Computed values

Calculations on Ta4 W1 [R-3m] with r2SCAN+rVV10 yield a near-Fermi-level density of states (DOS, window half-width ≈ 0.2 eV) of 0.984 states/eV per atom.

Calculations on Co1 Pt2 [Immm] (fixed RhPt2 cell) with r2SCAN (remark: without LO-TO splitting) yield a top zone-centre optical mode of 175 1/cm.

With MACE-MPA-0 (machine-learned potential), we obtain for Nb1 Pd1 Zr2 [P4/mmm] a Hill-averaged shear modulus GH of 35.99 GPa, an E_VRH of 98.52 GPa, an elastic constant C11 of 183.9 GPa, an elastic constant C12 of 111.6 GPa, an elastic constant C13 of 85.69 GPa and an elastic constant C33 of 192.1 GPa.

As measured, Ni3V2O8 (Cmce) has a bulk modulus of 143 GPa (powder, high-pressure X-ray diffraction to 7.6 GPa). Calculations on nickel orthovanadate [P-1] with CHGNet 0.3.0 (machine-learned potential) yield a bulk modulus K of 43 GPa.

Calculations on Al1 Ba1 Zn3 [I4mm] with PBEsol yield a cell volume per atom of 21.6 Å3/atom.

With HSE06, we obtain for Au1 Ba1 La1 Te3 [Cmcm] a calculated min. direct gap of 1.722 eV.

With PBEsol, we obtain for Cl1 La1 O1 Pb1 S1 [Pm] (remark: doubtful) a mh* (harmonic average over directions) of 2.522 m_0.

Calculations on La1 Sc4 [I4/m] with HSE06 yield a calculated band gap of 0.00 eV.

Calculations on Bi1 P4 S4 Sb3 [P1] with r2SCAN+D3(BJ) yield a density of 4.315 g/cm^3, a ⟨dNN⟩ of 2.263 Å, an a of 6.003 Å, a unit cell dimension b of 7.487 Å, a cell parameter along the c axis of 8.056 Å and an average nearest-neighbor distance around Sb (CN = 2) of 2.528 Å.

Calculations on Cr1 Mn2 Ni1 [Fm-3m] with PET-OMat-S (machine-learned potential) yield a cell volume per atom of 12.3 Å3/atom.

Calculations on Sc1 Sn1 Te1 [P4/nmm] with PBEsol yield a near-Fermi-level density of states (DOS, window half-width ≈ 0.2 eV) of 0.501 states/eV per atom, a Hill-averaged shear modulus GH of 39.48 GPa, an E_VRH of 99.23 GPa, an elastic constant C11 of 126.6 GPa, an elastic constant C12 of 60.24 GPa and an elastic constant C13 of 31.11 GPa.

Calculations on Ag1 Au2 Ge1 Sr1 [Imm2] with BEEF-vdW yield a calculated band gap of 0.00 eV.

With PET-OMat-S (machine-learned potential), we obtain for Ag1 Mg1 Si2 Sr1 [I-4m2] a softest optical mode frequency at q = 0 (negative if unstable) of 96.55 1/cm.

Calculations on Cd4Zn2STe5 [P3m1] with PBE0-1/3 yield a calculated band gap of 2.21 eV.

Calculations on HfTiN2S [I4mm] (+1% biaxial strain in the (001) plane, other dimensions held) with HSE06 yield a softest optical mode frequency at q = 0 (negative if unstable) of 68.78 1/cm.

With HSE06, we obtain for In1 Zr3 [Pmmm] a formation enthalpy of -0.20 eV/atom.